| formula | symmetry | case | theory | remark | result | experiment |
|---|---|---|---|---|---|---|
| SrGeF6 | Fm-3m | +2.4% biaxial strain in the (111) plane | r2SCAN | - | unit-cell edge length a 8.439 Å; mass per unit volume 3.039 g cm⁻³; mean NN distance 1.878 Å; shortest F–neighbor distance in the first coordination shell 1.801 Å; maximum distance from F to its first-shell neighbors 1.801 Å; relative change in the (111) interplanar spacing -3.926 % | - |
| Ga2AlTe3 | C2/m | - | r2SCAN+D3(BJ) | - | unit-cell edge length a 17.78 Å; lattice parameter b 4.091 Å; unit-cell parameter c 10.64 Å; mass per unit volume 4.923 g cm⁻³; mean NN distance 2.552 Å; β (conventional cell) 106.6 ° | - |
| wurtzite gallium monoarsenide | - | -3% equibiaxial strain in (11-20) | HSE06 | - | unit-cell edge length a 3.936 Å; unit-cell parameter c 6.401 Å; mass per unit volume 5.461 g cm⁻³; mean NN distance 2.413 Å; shortest As–neighbor distance in the first coordination shell 2.413 Å; maximum distance from As to its first-shell neighbors 2.440 Å | unstrained GaAs (P63mc): a = 3.989, c = 6.564 Å (powder); unstrained GaAs (zincblende, F-43m): density = 5.32 g/cm³ (300 K) |
| NbMoS3Se | P3m1 | - | r2SCAN+D3(BJ) | - | unit-cell edge length a 3.286 Å; unit-cell parameter c 12.36 Å; mass per unit volume 5.230 g cm⁻³; mean NN distance 2.457 Å; shortest Se–neighbor distance in the first coordination shell 2.530 Å; maximum distance from Se to its first-shell neighbors 2.530 Å | - |
| monoclinic RbKAs2F8 | No. 5 | - | r2SCAN | - | unit-cell edge length a 12.05 Å; lattice parameter b 4.607 Å; mass per unit volume 3.307 g cm⁻³; mean NN distance 1.991 Å; β (conventional cell) 105.6 ° | - |
| cubic copper | No. 225 | - | r2SCAN | - | unit-cell edge length a 3.575 Å; mass per unit volume 9.236 g cm⁻³; mean NN distance 2.528 Å; shortest Cu–neighbor distance in the first coordination shell 2.528 Å; maximum distance from Cu to its first-shell neighbors 2.528 Å | a = 3.615 Å (fcc, precise measurement), density = 8.96 g/cm³ (fc cubic, 293 K) |
| tetragonal LaNiO2 | No. 123 | -1.6% equibiaxial strain in (001) | PBEsol | - | unit-cell edge length a 3.823 Å; unit-cell parameter c 3.388 Å; mass per unit volume 7.700 g cm⁻³; mean NN distance 2.072 Å; shortest Ni–neighbor distance in the first coordination shell 1.911 Å; maximum distance from Ni to its first-shell neighbors 1.911 Å | unstrained LaNiO2 (infinite-layer tetragonal, P4/mmm): a = 3.958, c = 3.363 Å (300 K, powder XRD) |
| eta-AuSn4 | Ccce | - | PBEsol | - | unit-cell edge length a 6.490 Å; lattice parameter b 11.76 Å; unit-cell parameter c 6.523 Å; mass per unit volume 8.959 g cm⁻³; mean NN distance 2.861 Å | a = 6.547, b = 11.757, c = 6.496 Å (X-ray diffraction, on the paper's own axes); AuSn4 (η, PtSn4 type, Aea2): density = 9.2 g/cm³ |
| MoNi4 | I4/m | +1.5% biaxial strain in the (001) plane | r2SCAN | - | unit-cell edge length a 5.756 Å; unit-cell parameter c 3.454 Å; mass per unit volume 9.598 g cm⁻³; mean NN distance 2.504 Å; shortest Mo–neighbor distance in the first coordination shell 2.513 Å; maximum distance from Mo to its first-shell neighbors 2.574 Å | unstrained MoNi4 (tetragonal, I4/m): a = 5.724, c = 3.564 Å (X-ray diffraction) |
| orthorhombic Ni5Al3 | No. 65 | +1% equibiaxial strain in (010) | r2SCAN | - | unit-cell edge length a 6.655 Å; lattice parameter b 7.313 Å; unit-cell parameter c 3.763 Å; mass per unit volume 6.791 g cm⁻³; mean NN distance 2.436 Å; shortest Ni–neighbor distance in the first coordination shell 2.394 Å | unstrained Ni5Al3 (Cmmm): density = 6.7 g/cm³ |
| Cs2Se2O5 | P1 | - | PBEsol | doubtful | unit-cell edge length a 5.357 Å | - |
| hexagonal NaGeSb | No. 186 | -1% equibiaxial strain in (0001) | r2SCAN | - | unit-cell edge length a 4.007 Å; unit-cell parameter c 11.86 Å; mass per unit volume 4.377 g cm⁻³; mean NN distance 2.839 Å; shortest Ge–neighbor distance in the first coordination shell 2.686 Å; maximum distance from Ge to its first-shell neighbors 2.686 Å | - |
| orthorhombic MgScTiCSn | No. 47 | +1.5% uniaxial strain parallel to [010] | r2SCAN | - | unit-cell edge length a 4.267 Å; lattice parameter b 4.424 Å; unit-cell parameter c 4.503 Å; mass per unit volume 4.842 g cm⁻³; mean NN distance 2.361 Å; shortest Ti–neighbor distance in the first coordination shell 2.133 Å | - |
| rhombohedral Na2TiTeO6 | No. 146 | -2.4% equibiaxial strain in (0001) | HSE06 | - | unit-cell edge length a 5.088 Å; unit-cell parameter c 16.07 Å; mass per unit volume 4.389 g cm⁻³; mean NN distance 1.972 Å; shortest Ti–neighbor distance in the first coordination shell 1.897 Å; maximum distance from Ti to its first-shell neighbors 2.003 Å | - |
| tetragonal FeNi3Al4 | No. 123 | - | r2SCAN | - | unit-cell edge length a 2.863 Å; unit-cell parameter c 11.38 Å; mass per unit volume 6.048 g cm⁻³; mean NN distance 2.463 Å; shortest Fe–neighbor distance in the first coordination shell 2.436 Å; maximum distance from Fe to its first-shell neighbors 2.436 Å | - |
| rhombohedral NaZnSH | No. 166 | - | r2SCAN | - | unit-cell edge length a 3.776 Å; unit-cell parameter c 32.09 Å; mass per unit volume 3.054 g cm⁻³; mean NN distance 2.055 Å | - |
| hexagonal caesium magnesium chloride | No. 194 | - | r2SCAN | - | unit-cell edge length a 7.289 Å; unit-cell parameter c 6.162 Å; mass per unit volume 3.087 g cm⁻³; mean NN distance 2.726 Å | a = 7.269, c = 6.187 Å (hexagonal, CsNiCl3 type, single crystal, X-ray diffraction), density = 3.07 g/cm³ (hexagonal, CsNiCl3 type, single crystal, directly measured density) |
| alpha-anhydrous cadmium sulfate | - | external pressure of 2 GPa | r2SCAN | - | unit-cell edge length a 6.586 Å; lattice parameter b 4.644 Å; unit-cell parameter c 4.676 Å; mass per unit volume 4.841 g cm⁻³; mean NN distance 1.601 Å; shortest S–neighbor distance in the first coordination shell 1.469 Å | CdSO4 (Pmn21): a = 6.558, b = 4.698, c = 4.719 Å (diffraction, on the paper's own axes); CdSO4 (Pmn21) at ambient pressure: density = 4.691 g/cm³ (given as specific gravity) |
| Pb3MgSe2Te2 | R3m | +2% biaxial strain in the (10-10) plane | r2SCAN | - | unit-cell edge length a 4.339 Å; unit-cell parameter c 44.31 Å; mass per unit volume 7.175 g cm⁻³; mean NN distance 3.004 Å; shortest Se–neighbor distance in the first coordination shell 2.761 Å; maximum distance from Se to its first-shell neighbors 3.273 Å | - |
| tetragonal Nb2PtNi | No. 123 | - | r2SCAN | - | unit-cell edge length a 3.892 Å; unit-cell parameter c 4.006 Å; mass per unit volume 12.03 g cm⁻³; mean NN distance 2.752 Å | - |
| beta-plumbic oxide | - | - | r2SCAN | - | unit-cell edge length a 4.985 Å; unit-cell parameter c 3.405 Å; mass per unit volume 9.387 g cm⁻³; mean NN distance 2.166 Å; shortest O–neighbor distance in the first coordination shell 2.166 Å; maximum distance from O to its first-shell neighbors 2.178 Å | a = 4.945 Å (β, rutile type), density = 9.37 g/cm³ (298 K) |
| tetragonal Mn3FeNi2 | No. 123 | +3% equibiaxial strain in (110) | r2SCAN | - | unit-cell edge length a 2.928 Å; unit-cell parameter c 9.008 Å; mass per unit volume 7.275 g cm⁻³; mean NN distance 2.515 Å; shortest Ni–neighbor distance in the first coordination shell 2.497 Å; maximum distance from Ni to its first-shell neighbors 3.057 Å | - |
| Sn5Ge4Si3 | Cm | - | r2SCAN | - | unit-cell edge length a 15.76 Å; lattice parameter b 4.209 Å; unit-cell parameter c 10.13 Å; mass per unit volume 4.978 g cm⁻³; mean NN distance 2.533 Å; β (conventional cell) 106.0 ° | - |
| rhombohedral InGa3AlSb5 | No. 160 | -2% equibiaxial strain in (0001) | r2SCAN | - | unit-cell edge length a 4.316 Å; unit-cell parameter c 54.51 Å; mass per unit volume 5.437 g cm⁻³; mean NN distance 2.656 Å; shortest Al–neighbor distance in the first coordination shell 2.652 Å; maximum distance from Al to its first-shell neighbors 2.674 Å | - |
| trigonal Zn4STe3 | No. 156 | - | r2SCAN | - | unit-cell edge length a 4.199 Å; unit-cell parameter c 13.77 Å; mass per unit volume 5.342 g cm⁻³; mean NN distance 2.527 Å | - |
| HfSe3 | P21/m | - | r2SCAN+D3(BJ) | - | unit-cell edge length a 5.398 Å; lattice parameter b 3.725 Å; unit-cell parameter c 9.456 Å; mass per unit volume 7.320 g cm⁻³; mean NN distance 2.531 Å; β (conventional cell) 97.57 ° | a = 5.379 Å (295 K, powder X-ray diffraction, on the paper's own axes) |
| Mg6ZnO7 | I4/mmm | - | r2SCAN | - | unit-cell edge length a 2.976 Å; unit-cell parameter c 29.46 Å; mass per unit volume 4.115 g cm⁻³; mean NN distance 2.095 Å; shortest Zn–neighbor distance in the first coordination shell 2.104 Å; maximum distance from Zn to its first-shell neighbors 2.138 Å | - |
| orthorhombic Y3GaSe2 | No. 71 | +2% equibiaxial strain in (001) | r2SCAN | - | unit-cell edge length a 4.095 Å; lattice parameter b 5.936 Å; unit-cell parameter c 12.49 Å; mass per unit volume 5.408 g cm⁻³; mean NN distance 2.911 Å; shortest Se–neighbor distance in the first coordination shell 2.930 Å | - |
| monoclinic AgBi3O6 | No. 10 | - | r2SCAN | - | unit-cell edge length a 3.954 Å; lattice parameter b 5.677 Å; unit-cell parameter c 6.953 Å; mass per unit volume 9.012 g cm⁻³; mean NN distance 2.142 Å; β (conventional cell) 101.3 ° | - |
| monoclinic lithium azide | No. 12 | - | r2SCAN | - | unit-cell edge length a 5.541 Å; lattice parameter b 3.295 Å; unit-cell parameter c 4.849 Å; mass per unit volume 1.901 g cm⁻³; mean NN distance 1.423 Å; average distance from Li to its 6 nearest neighbors 2.237 Å | a = 5.627, b = 3.319, c = 4.979 Å (on the paper's own axes), density = 1.83 g/cm³ (298 K) |
| tetragonal Ca4PbTe5 | No. 139 | - | r2SCAN | - | unit-cell edge length a 4.538 Å; unit-cell parameter c 32.11 Å; mass per unit volume 5.050 g cm⁻³; mean NN distance 3.192 Å; shortest Te–neighbor distance in the first coordination shell 3.181 Å; maximum distance from Te to its first-shell neighbors 3.257 Å | - |
| monoclinic Cu2HgTiSSe3 | No. 8 | - | r2SCAN | - | unit-cell edge length a 8.048 Å; lattice parameter b 8.050 Å; unit-cell parameter c 6.840 Å; mass per unit volume 5.938 g cm⁻³; mean NN distance 2.369 Å; β (conventional cell) 125.6 ° | - |